Formula	Space group	Theory	Formation enthalpy [eV per atom]	observed
InNiSn	F-43m, No. 216	PET-OMat-S (machine-learned potential)	-0.19	-
AgSb2F12	P-1, No. 2	rVV10	-2.06	-
Hf2ZrAu3Ag3Zn3	Imm2	DFT (PBEsol)	-0.30	-
AuRhCu2	P4/mmm, No. 123	DFT (r2SCAN)	0.04	-
RuTaO4	I4_1md, No. 109	hybrid DFT (HSE06)	-2.13	-
KGeH3	P21/m	SG4	-0.09	-
Al4PAsSb2	R3m, No. 160	mBEEF	-0.43	-
MgH4O2Cl2	C2/m, No. 12	DFT (r2SCAN)	-1.47	formation enthalpy -1280 kJ/mol (298.15 K, solution calorimetry)
MgCd3SeTe2S	Pm, No. 6	DFT (r2SCAN)	-0.79	-
B2Al4Sb5As	P3m1, No. 156	hybrid DFT (HSE06)	0.03	-
AgHfPd2	P4/mmm	hybrid DFT (HSE06)	-0.67	-
Cd2MnICl5	Cm, No. 8	rVV10	-1.18	-